First-principles data

* NaPb3 (Pm-3m): PET-OMAD-S (machine-learned potential) formation energy -0.13 eV per atom
* Hf2TiC2N (P-3m1): PBEsol DOS near EF (about ±0.2 eV) 0.181 states/eV per atom, Voigt–Reuss–Hill shear modulus 200.2 GPa, VRH-averaged elastic modulus E 477.9 GPa, elastic stiffness c11 522.6 GPa, elastic stiffness c12 129.4 GPa, elastic stiffness c13 130.9 GPa
* NaCl-type strontia: PBEsol+D3(BJ) volume 16.5 A^3/atom [measured: volume = 17.18 Å³/atom (diffraction)]
* HfBr2 (Fm-3m): PBEsol computed band gap 0.00 eV
* LaZn (Pm-3m), biaxially strained by -1% in the (110) plane: PET-OMat-S (machine-learned potential) volume 26.2 A^3/atom [measured: unstrained LaZn (Pm-3m): volume = 26.37 Å³/atom (diffraction)]
* ScGaAl2N4 (P4mm): PBEsol softest optical mode frequency at q = 0 (negative if unstable) 149.3 cm-1
* Pt3Al (I4/mcm), at the lattice parameters of Pt3Ga: PBEsol computed band gap 0.00 eV
* wurtzite boron phosphide (P63mc), biaxially strained by +0.8% in the (11-20) plane: PBE+rVV10L electron effective mass 0.35 m_e [measured: unstrained BP (zincblende, F-43m): electron mass = 0.67 m_e (300 K)]
* AlBN2 (P3m1), uniaxial strain ε = -1.5% along [1-100]: PBE+D4 volume 8.2 A^3/atom
* MoZr2C2N (P3m1): PBEsol volume 11.6 A^3/atom
* Ga3N2P (Imm2): PBEsol formation energy -0.39 eV per atom
* ScGaN2 (P3m1): PET-OMat-S (machine-learned potential) formation energy -1.05 eV per atom
* GeC (germanium carbide) (R-3m): PBEsol electron effective mass 0.29 m_e
* LiBPbO4 (I-4): PET-OMat-S (machine-learned potential) bulk elastic modulus 71 GPa
* ScAlN2 (P-4m2), biaxially strained by -2.4% in the (001) plane: PBEsol softest optical mode frequency at q = 0 (negative if unstable) 252.9 cm-1
* GaAl2P2As (I-4m2): PET-MAD-S 1.6 (machine-learned potential) bulk elastic modulus 74 GPa